Crystal; Space group; System; lab value; Theory; Remark; Calculated VBM–CBM gap [eV]
C2H10N2OSe3W; P2_1/c, monoclinic; -; -; GW (G0W0 from r2SCAN); -; 3.86
Ag2SbScSe4; Ama2; on the lattice of Ag2SbGaSe4; -; EV93; -; 0.44
Al3AuGe2In3; P-62m, hexagonal; +2.4% biaxial strain in the (10-10) plane; -; rev-vdW-DF2; -; 0.00
CoHf4Zr; P4/mmm, tetragonal; +2.4% uniaxial strain along [001], other dimensions held; -; HSE06 hybrid DFT; -; 0.00
MoV2Te4; C2/m; -; -; r2SCAN meta-GGA; doubtful; 0.00
AgFO2Se; P2_1/m, monoclinic; -; -; r2SCAN meta-GGA; -; 2.24
CCl2F2; Fdd2, orthorhombic; -; -; GW (G0W0 from HSE06); -; 10.44
ReV2S2Se4; P3m1; -; -; rev-vdW-DF2; -; 0.00
Ga4MgSr; P-6m2, hexagonal; -; -; DFT-LDA; -; 0.00
BaLaMnO4; I4mm, tetragonal; -; -; optB88-vdW; -; 0.00
Cu4IrNb; F-43m, cubic; -; -; DFT (PBEsol); -; 0.00
FeSi; P2_1/c, monoclinic; -; FeSi (P213): band gap 0.06 eV (electrical transport); vdW-DF2; -; 0.00
ordered Sn1.25Si0.75Pb; P3m1, trigonal; +3% biaxial strain in the (11-20) plane, other dimensions held; -; DFT (PBEsol); -; 0.00
C6H6O4; P21; -; -; RS-DDH; -; 6.77
ordered Rb0.5K0.5CO; Cmcm, orthorhombic; -1.5% uniaxial strain along [010]; -; HSE06 hybrid DFT; -; 3.47
ordered Cs0.5Rb0.5Br0.5I0.5; P4/mmm, tetragonal; -3% uniaxial strain along [100]; -; optB88-vdW; -; 3.70
BrF3PdTl2; Amm2, orthorhombic; +2.25% shear strain between [001] and [100]; -; B3PW91; -; 3.20
Cl6InNa3; R3, rhombohedral; -; -; HSE06 hybrid DFT; -; 5.09
MoO3; Cmcm, orthorhombic; -0.5% uniaxial strain along [010]; unstrained MoO3 (Pnma): optical gap 3.05 eV; HSE06 hybrid DFT; -; 1.10
Y3Ni2MnAl3; P-62m; -1.5% biaxial strain in the (0001) plane; -; r2SCAN meta-GGA; -; 0.00
orthorhombic BaSi2; Pnma; +3.6% biaxial strain in the (100) plane; unstrained BaSi2 (orthorhombic BaSi2 type, Pnma): band gap 1.3 eV (300 K, indirect); r2SCANh; -; 1.44
CoRhScSi2; C2, monoclinic; -; -; r2SCAN-L; -; 0.00
C10H6Se2; P-1, triclinic; -; -; HSEsol; -; 3.05
Li7NbO6; R3; +2% biaxial strain in the (11-20) plane; -; r2SCAN meta-GGA; -; 4.22